DD-RSH-CAM predicts that trigonal CsKLi2Te2 (P-3m1) has a calculated minimum direct band gap of 3.867 eV.
r2SCAN+D3(BJ) predicts that rhombohedral KNa2InCl6 (R-3) has a calculated minimum direct band gap of 4.498 eV.
DFT-HSE06 predicts that orthorhombic Ga2AlP2Bi (Imm2) (in the Ga2AlP2Sb lattice) has a calculated minimum direct band gap of 0.927 eV.
DFT-PBEsol gives chalcopyrite CuInTe2 (remark: doubtful: the gap is so narrow that the bands may be crossed or inverted) a calculated minimum direct band gap of 0.041 eV. When it is measured, the band gap is 0.95 eV.
HSEsol predicts that orthorhombic Al5PAs3Sb (Imm2) has a calculated minimum direct band gap of 1.737 eV.
DFT-PBEsol gives Al2NP (Pmn21) (at 6 GPa) (remark: doubtful: the gap is so narrow that the bands may be crossed or inverted) a calculated minimum direct band gap of 0.202 eV.
DFT-HSE06 gives cubic CaGa2O4 (Fd-3m) a calculated minimum direct band gap of 4.588 eV.
DFT (LDA) predicts that trigonal Lu2In3Ga3N8 (P3m1) has a calculated minimum direct band gap of 0.601 eV.